DFT results

BiPbZr6 [No. 210] by r2SCAN => formation energy -0.25 eV per atom
CaLi2Pb [No. 225] by r2SCAN => magnetic moment 0.00 μB per atom
AuGaHf [No. 216] by r2SCANh => calculated least direct gap 1.55 eV, density 12.31 g/cm³
Lu5NaS8 [No. 10] by r2SCAN => volume 23.3 Å³ per atom
Cs34S24Sr7 [No. 1] by HSE06, on r2SCAN's cells => HSE06 gap's slope with the logarithm of the volume -2.04 eV, slope of the HSE06 band gap with pressure 123 meV per GPa
natisite-type Li2O5SiV by r2SCAN => bulk modulus 114 GPa; vs measured: bulk modulus 99 GPa (single crystal, 295 K, high-pressure single-crystal XRD to 8.5 GPa)
AgNbO3 [No. 148] by r2SCAN+U => magnetic moment 0.00 μB per atom
AuBr2ClCs [No. 139] by r2SCAN+rVV10 => volume 31.9 Å³ per atom
Hf4Os3Pd [No. 229] by PBE => formation energy -0.64 eV per atom
Ba3O12Re2SrTi2 [No. 122] by r2SCAN => largest atomic moment 1.17 μB, magnetisation 0.00 T, lead of parallel spins over the best other order -207.7 meV per magnetic atom
BeCl3IK2 [No. 4] by r2SCAN => magnetic moment 0.00 μB per atom
Cl5PuRb2 [No. 62] by r2SCAN+rVV10 => shear modulus 12 GPa, Young's modulus 31 GPa
Mg2TiB6 [P6/mmm] by PBE => magnetic moment 0.00 μB per atom
Na2Nb3Tc3Te6 [No. 174] by r2SCAN => volume 25.4 Å³ per atom
MnNiP [No. 129] by r2SCAN+rVV10 => largest atomic moment 3.34 μB, magnetisation 0.00 T, size of the spin polarisation at Fermi level 0.0 %, lead of parallel spins over the best other order -190.7 meV per magnetic atom
FeLiP [No. 129] by r2SCAN => formation energy -0.60 eV per atom
YB3O6 [Ibam] by r2SCAN => density 3.69 g/cm³, energy above competing phases 0 meV/atom, cohesive energy 6.94 eV/atom
Cl5OSb [No. 2] by r2SCAN+D4 => density 2.95 g/cm³
pavonite (AgBi3S5) by r2SCAN => density 6.60 g/cm³, energy above competing phases -4 meV/atom, cohesive energy 3.10 eV/atom; vs measured: density 6.72 g/cm³ (calculated from measured unit cell, X-ray density)
Zr3TiS6 [C2/m] by r2SCAN => formation energy -1.79 eV per atom
AsNaSSe [No. 9] by rev-vdW-DF2 => formation energy -0.61 eV per atom
Ca2CrO6V [No. 46] by r2SCAN+U => largest altermagnetic splitting 0.06 eV, mean altermagnetic splitting 0.011 eV, lead of the best altermagnetic order over the best other 0.2 meV per magnetic atom
GeHMnZr [No. 129] by r2SCAN => calculated band gap 0.00 eV
BaMn2O6Y [No. 12] by r2SCAN => magnetic moment 0.70 μB per atom